Formula  Space group  System  Theory  Remark  Result  expt.
Pt3Zn3Sn2  R3m  -  PW91  -  density of states within about 0.2 eV of the Fermi level 0.303 states/eV per atom  -
SrAl2ZrO6  R32  under 12 GPa  PET-MAD-S 1.6 (machine-learned potential)  -  volume 9.6 Å³/atom  -
HgSiN2  P3m1  -  MACE-MPA-0 (machine-learned potential)  -  energy of formation 0.14 eV/atom  -
PbY2ZrO6  I-42m  -  SevenNet-l3i5 (machine-learned potential)  -  energy of formation -2.67 eV/atom  -
BaSr2Hf3O9  P-3m1  fixed BaSr2Ti3O9 cell  DFT-PBE  doubtful  hole mass (harmonic mean over directions) 1.143 m_e  -
W4SSe6Te  Cm  -  rev-vdW-DF2  -  volume 20.9 Å³/atom  -
Sr2TiBiO6  P4/mmm  -  DFT-PBE  -  volume 14.5 Å³/atom  -
γ-P3N5  -  under biaxial strain of -1.2% in the (001) plane  revTPSS  -  hole mass (harmonic mean over directions) 1.005 m_e  -
α-Cr2O3  -  under biaxial strain of +0.5% in the (0001) plane  PET-OMat-S (machine-learned potential)  -  energy relative to the unstrained cell 0.571 meV/atom; mean in-plane stress, positive in tension 1.772 GPa  -
ordered Hf0.75Ti0.25O2  P-43m  -  MS2  -  mean electron mass 2.19 m_e  -
MnIrB2P2  P1  under 6 GPa  DFT-PBEsol  doubtful: the cells may differ in a second way, such as a distortion that only some of them made, so their differences needn't come from the stated change  longest distance from Ir to its first shell of neighbours 2.139 Å; change in volume -3.108 %  -
TiSi3O8  P3m1  under biaxial strain of +4.5% in the (10-10) plane  optB88-vdW  doubtful  mean electron mass 5.37 m_e  -
alpha-cristobalite SiO2  P41212  -1.5% uniaxial strain along [001]  SevenNet-0 (machine-learned potential)  -  volume 15.1 Å³/atom  unstrained SiO2 (P41212): volume 14.40 Å³/atom (338 K, diffraction)
cubic ZnS  -  under biaxial strain of -1% in the (111) plane  DFT-PBE  -  theoretical band gap 2.17 eV  unstrained ZnS (zincblende, F-43m): band gap 3.54 eV (300 K, direct)
ordered W0.5Mo0.5S0.5Te1.5  P3m1  -1% [11-20] uniaxial strain  DFT (LDA)  doubtful  mean electron mass 0.50 m_e  -
ordered Ti0.5Zr0.5S2  P-3m1  under biaxial strain of +1.2% in the (0001) plane  PBE+D3(BJ)  -  volume 20.3 Å³/atom  -